First-principles data

| Crystal | Symmetry | Theory | Volume [Å³/atom] | lab value |
|---|---|---|---|---|
| Pt<sub>5</sub>PdV<sub>4</sub> | P4/mmm | DFT-r2SCAN | 14.4 | - |
| Sc<sub>5</sub>Se<sub>7</sub> | C2/m | DFT-r2SCAN | 22.2 | - |
| Zn<sub>8</sub>Au<sub>2</sub>Hf | Immm | DFT-r2SCAN | 16.0 | - |
| Ba6PtCuAu2 | R3 | DFT-r2SCAN | 42.6 | - |
| Pd<sub>4</sub>MgLa<sub>2</sub>Ge<sub>3</sub> | P-4m2 | DFT-r2SCAN | 19.7 | - |
| C<sub>4</sub>H<sub>4</sub>N<sub>2</sub> | P2<sub>1</sub>/c | r2SCAN+rVV10 | 9.5 | volume = 10.66 Å³/atom (315 K, diffraction) |
| Ba<sub>8</sub>Sb<sub>5</sub>Te | I-4 | r2SCAN+rVV10 | 40.7 | - |
| Ce<sub>3</sub>NaK<sub>4</sub>O<sub>8</sub> | R-3m | r2SCAN+U | 17.0 | - |
| Ta<sub>8</sub>BaO<sub>14</sub> | Pbam | DFT-r2SCAN | 12.4 | - |
| ZnPd<sub>3</sub>B | Cmmm | DFT-r2SCAN | 13.7 | - |
| Al<sub>5</sub>FeLa | P4/mmm | DFT-r2SCAN | 19.0 | - |
| Nb<sub>2</sub>MnMg<sub>2</sub>O<sub>8</sub> | C2/c | r2SCAN+U | 11.4 | - |
| C<sub>16</sub>H<sub>16</sub> | P-4n2 | r2SCAN+rVV10 | 8.2 | volume = 8.47 Å³/atom (35 K, diffraction) |
| Ta2NiTe7 | C2/m | r2SCAN+rVV10 | 26.9 | - |
| MnYbNaS<sub>3</sub> | P2<sub>1</sub>/m | DFT-r2SCAN | 20.9 | - |
| Ti<sub>2</sub>Ca<sub>2</sub>O<sub>5</sub>Se<sub>2</sub> | C2/m | DFT-r2SCAN | 16.1 | - |
| Ca<sub>2</sub>Fr<sub>3</sub>H<sub>7</sub> | I4/mmm | DFT-r2SCAN | 22.5 | - |
| Y3Ag2In | P4/mmm | DFT-r2SCAN | 24.8 | - |
| Al<sub>3</sub>Ti<sub>4</sub>Sc<sub>2</sub>N<sub>3</sub> | C2/c | DFT-r2SCAN | 14.0 | - |
| HoMn$_6$Ge$_6$ | P6/mmm | DFT-r2SCAN | 14.5 | - |
| CaNpTcO6 | P-31c | DFT-r2SCAN | 13.8 | - |
| Ba2Mn2P2N | C2/m | DFT-r2SCAN | 21.3 | - |
| Pt<sub>8</sub>CrV<sub>2</sub> | C2/m | DFT-r2SCAN | 14.8 | - |
| C17H11Cl6NO4 | P-1 | r2SCAN+rVV10 | 12.4 | - |
| CrTi3V2(PO4)6 | R3 | r2SCAN+U | 12.2 | - |
| C<sub>7</sub>H<sub>6</sub>MnN<sub>4</sub>O<sub>2</sub> | P2<sub>1</sub>/c | r2SCAN+rVV10 | 9.5 | - |
| Cu<sub>4</sub>La<sub>2</sub>Ge<sub>3</sub>As | P4mm | DFT-r2SCAN | 18.1 | - |
| PaCe<sub>3</sub>Rb<sub>3</sub>Te<sub>8</sub> | R-3m | r2SCAN+rVV10 | 41.8 | - |
| TiMo2C2 | C2/c | DFT-r2SCAN | 11.7 | - |
| ThNi | Pnma | DFT-r2SCAN | 21.4 | volume = 21.84 Å³/atom (diffraction) |
| CaYGa6 | Pmm2 | DFT-r2SCAN | 19.8 | - |
| Ir<sub>2</sub>V<sub>2</sub>GeSi | Pm | DFT-r2SCAN | 15.9 | - |